DFT results

Task: estimate the PET-MAD-S 1.6 (machine-learned potential) result for AlIn₃NSb₃ (R3m) (+1.2% biaxial strain in the (0001) plane).
Answer: V/N 27.8 Å3/atom

Q: What does GGA-PBEsol give for Al₃B₃N₅As (Cm)?
A: The directionally averaged hole effective mass (harmonic mean) is 0.572 m_e.

Q: What does SevenNet-0 (machine-learned potential) give for MnZnTiO₄ (Imma) (-1.5% uniaxial strain along [001])?
A: The strain energy per atom is 0.856 meV/atom and the σ (uniaxial, tension positive) is -1.526 GPa.

Q: What does GFN1-xTB (tight binding) give for WMoS₄ (Pm)?
A: The calculated Eg is 1.43 eV.
Experimentally, WMoS4 (alloy, P63/mmc) has a band gap of 1.4 eV (photoluminescence at ambient conditions).